| compound | space group | case | functional | remark | magnetic moment [μB/atom] | lab value |
|---|---|---|---|---|---|---|
| FeF2 (ferrous fluoride) | P42/mnm | - | DFT-HSE06 | not the ground state | 1.33 | FeF2 (amorphous): saturation moment per atom 1.3 μB (film, approximate; saturated at high field, below 21 K, magnetization) |
| Co2Ni7Cu19 | P4mm | - | DFT-PBE | - | 0.15 | - |
| H4MnO2Br2 | C2/m | +2% [010] uniaxial strain | DFT-PBEsol | not the ground state | 0.56 | - |
| FePt2Ni | P4/mmm | +2% [001] uniaxial strain, lateral dimensions fixed | DFT-PBE | - | 1.18 | - |
| CaCu3Sn4O12 | Im-3 | keeping the CaCu3Ru4O12 lattice | DFT-PBEsol | - | 0.15 | - |
| FeCo2Cu | P4/mmm | - | DFT-PBE | - | 1.48 | - |
| MnFe6Pt2Pd | P4mm | - | DFT-PBEsol | - | 1.66 | - |
| EuB6 (europium hexaboride) | Pm-3m | - | DFT-HSE06 | - | 0.99 | saturation moment per atom 1 μB (cubic hexaboride) |
| CoPtNi4Cu2 | P3m1 | at 5 GPa | DFT-PBEsol | - | 0.53 | - |
| NaHgFeF6 | P321 | - | PBE+U | - | 0.18 | - |
| Cr3FeO6 | R3 | -3% biaxial strain in the (0001) plane, other dimensions held | DFT-PBE | - | 0.20 | - |
| FeSi (iron monosilicide) | Fm-3m | - | DFT-PBE | not the ground state | 0.67 | FeSi (phase not stated): saturation moment per atom 0.1 μB (5 K, disordered alloy, per Fe atom, magnetisation measurements) |
| GdN | Fm-3m | at 12 GPa | DFT-PBEsol | - | 3.50 | GdN (Fm-3m) at ambient pressure: saturation moment per atom 3.5 μB |
| Cs3CoBr5 | I4/mcm | -2% biaxial strain parallel to (001) | DFT (LDA) | - | 0.33 | - |
| MnCoPtNi | Pmmm | -0.75% biaxial strain parallel to (100) | WC | - | 1.09 | - |
| PdCo7 | Fmmm | - | rev-vdW-DF2 | - | 1.47 | - |
| CrFe3O6 | R3 | - | rSCAN | - | 0.20 | - |
| Ir2CoAl3 | C2/m | -2.4% uniaxial strain along [010] | DFT-r2SCAN | - | 0.08 | - |
| VTa2NbS8 | Pmmm | - | DFT-r2SCAN | - | 0.17 | - |
| Y3Ti2AlO9 | P-3m1 | - | DFT-PBE | - | 0.06 | - |
| SrRuO3 | I4/mcm | -1.2% uniaxial strain along [100] | DFT-r2SCAN | - | 0.40 | unstrained SrRuO3 (orthorhombic distorted perovskite (GdFeO3 type), Pnma): saturation moment per atom 0.28 μB (high-field magnetization) |
| MnNbBr6 | P-31m | - | r²SCAN+rVV10 | - | 0.50 | - |
| Cr3Ru3P2 | Pm | keeping the Mo3Ru3P2 lattice | DFT-PBEsol | doubtful | 0.02 | - |
| CoCu3Al4 | P3m1 | - | PW91 | - | 0.12 | - |